## InCl (space group Cmcm)
r2SCAN+rVV10 results
atomic volume: 28.2 A^3/atom
observed: InCl (P213): volume 29.56 Å³/atom (diffraction)

## K2Ti6O12S (space group C2/m)
r2SCAN+rVV10 results
atomic volume: 14.2 A^3/atom

## Mg3VO4 (space group P2/c)
r2SCAN results
atomic volume: 9.4 A^3/atom

## NaLiMgSn (space group F-43m)
r2SCAN results
atomic volume: 21.5 A^3/atom

## Ra2YBiO6 (space group Fm-3m)
r2SCAN results
atomic volume: 16.4 A^3/atom

## NaB3S (space group P4/mbm)
PBE results
atomic volume: 13.5 A^3/atom

## CaCoSi (space group P4/nmm)
r2SCAN results
atomic volume: 19.1 A^3/atom

## Pb3ZnSi5O14 (space group P321)
HSE06 results
atomic volume: 12.8 A^3/atom

## CoIr2S4 (space group Fd-3m)
r2SCAN results
atomic volume: 17.3 A^3/atom

## La2Yb7As6 (space group R-3)
PBE results
atomic volume: 26.8 A^3/atom

## W2NiBeSi2 (space group Cmcm)
r2SCAN results
atomic volume: 11.8 A^3/atom

## Lu2TaO4(AsO4) (space group I-4)
r2SCAN results
atomic volume: 11.7 A^3/atom

## KHBPO5 (space group Cc)
r2SCAN results
atomic volume: 11.8 A^3/atom

## wurtz-stannite AgCd2GaSe4
r2SCAN+rVV10 results
atomic volume: 26.4 A^3/atom

## LiZnGaO3 (space group P2_1/c)
r2SCAN results
atomic volume: 11.6 A^3/atom

## LuNi2 (space group Imma)
r2SCAN results
atomic volume: 15.5 A^3/atom
observed: LuNi2 (Fd-3m): volume 14.81 Å³/atom (diffraction)

## LiMnP (space group Pnma)
r2SCAN results
atomic volume: 16.2 A^3/atom

## V2SiB2 (space group Cmmm)
r2SCAN results
atomic volume: 9.6 A^3/atom

## BaPtSi (space group I4_1md)
PBE results
atomic volume: 25.2 A^3/atom

## Ti3B2S2 (space group P-6m2)
PBE results
atomic volume: 12.0 A^3/atom

## VBeGe (space group Pnma)
PBE results
atomic volume: 12.1 A^3/atom

## Mn4Si (space group Cmcm)
r2SCAN results
atomic volume: 12.2 A^3/atom

## LaHSe (space group P63/mmc)
PBE results
atomic volume: 19.8 A^3/atom

## K2NiCr9S16 (space group P-1)
r2SCAN results
atomic volume: 18.4 A^3/atom